Simulation summary

Zn2SO in P-4m2
functional: BLYP
average volume per atom: 16.7 A^3/atom

tetradymite Bi2Te2S
functional: r2SCAN+D3(BJ)
average volume per atom: 31.8 A^3/atom
experiment: volume = 32.29 Å³/atom (diffraction)

NbTaAs2Sb2 in Cm
functional: DFT (PBEsol)
average volume per atom: 19.9 A^3/atom

ordered Hf0.5Ti0.5O2 in Pmma
functional: r2SCAN meta-GGA
average volume per atom: 12.6 A^3/atom

D023 ZrAl3 in I4/mmm
functional: EAM (force field)
average volume per atom: 18.5 A^3/atom
experiment: volume = 17.34 Å³/atom (diffraction)

W2TaSi6 in Fmmm
functional: PET-OMat-S (machine-learned potential)
average volume per atom: 14.0 A^3/atom

cubic aluminum monophosphide
functional: PET-MAD-S 1.6 (machine-learned potential)
average volume per atom: 20.5 A^3/atom

ReMoS2Se2 in C2/m
functional: PBE+D3(BJ)
average volume per atom: 18.1 A^3/atom

SnGe2Si3N8 in Pm
functional: PET-OMAD-S (machine-learned potential)
average volume per atom: 12.0 A^3/atom

Cr2AgRb2KO8 in P-3m1
functional: MACE-MPA-0 (machine-learned potential)
average volume per atom: 18.3 A^3/atom

NbNaSeS in P-6m2
functional: PET-MAD-S 1.6 (machine-learned potential)
average volume per atom: 19.1 A^3/atom

Hg2In in I4/mmm
functional: DFT (PBEsol)
average volume per atom: 24.1 A^3/atom

Au2Mn in I4/mmm
functional: SevenNet-l3i5 (machine-learned potential)
average volume per atom: 17.0 A^3/atom

ordered As2S1.5Se1.5 in Cm
functional: PBE+D3(BJ)
average volume per atom: 21.7 A^3/atom

ordered CdSe0.5Te0.5 in P3m1
functional: DFT-LDA
average volume per atom: 29.7 A^3/atom

awaruite (FeNi3)
functional: EAM (force field)
average volume per atom: 10.4 A^3/atom
experiment: volume = 11.14 Å³/atom (diffraction)

Ti2HfN3 in Immm
functional: PET-MAD-S 1.6 (machine-learned potential)
average volume per atom: 10.3 A^3/atom

NiCoHf3Si3 in Cmc21
functional: r2SCAN meta-GGA
average volume per atom: 15.0 A^3/atom

Zn3Sb2P4 in P-43m
functional: RPBE
average volume per atom: 25.0 A^3/atom

BiSrSbO6 in P312
functional: BLYP+D4
average volume per atom: 15.4 A^3/atom

Ga2Sc2Li in P4/mbm
functional: DFT (PBE)
average volume per atom: 19.5 A^3/atom

CoMnB4 in Pmm2
functional: PET-OMat-S (machine-learned potential)
average volume per atom: 7.7 A^3/atom

InB2Al3P6 in Cm
functional: PET-OMat-S (machine-learned potential)
average volume per atom: 18.2 A^3/atom

yttrium(III) oxide (Y2O3) in Pccn
functional: DFT (PBEsol)
average volume per atom: 14.4 A^3/atom
experiment: Y2O3 (Ia-3): volume = 14.81 Å³/atom (diffraction)

orthorhombic iron disulphide
functional: SevenNet-l3i5 (machine-learned potential)
average volume per atom: 13.6 A^3/atom
experiment: volume = 13.61 Å³/atom (diffraction)

GaAlB2N2As2 in Pmm2
functional: PBE+D3(BJ)
average volume per atom: 15.3 A^3/atom

dhcp Co in P63/mmc
functional: EAM (force field)
average volume per atom: 11.2 A^3/atom
experiment: Co (Fm-3m): volume = 11.17 Å³/atom (diffraction)

NiW in P4/mmm
functional: r2SCAN meta-GGA
average volume per atom: 13.1 A^3/atom

ordered AlAs0.75P0.25 in P-43m
functional: DFT (PBEsol)
average volume per atom: 22.2 A^3/atom

RuCoIrNiSi8 in Pmm2
functional: PET-OMat-S (machine-learned potential)
average volume per atom: 14.3 A^3/atom

PtNi4 in C2/m
functional: DFT (PBE)
average volume per atom: 12.2 A^3/atom

NiPtV in Imm2
functional: DFT (PBE)
average volume per atom: 13.1 A^3/atom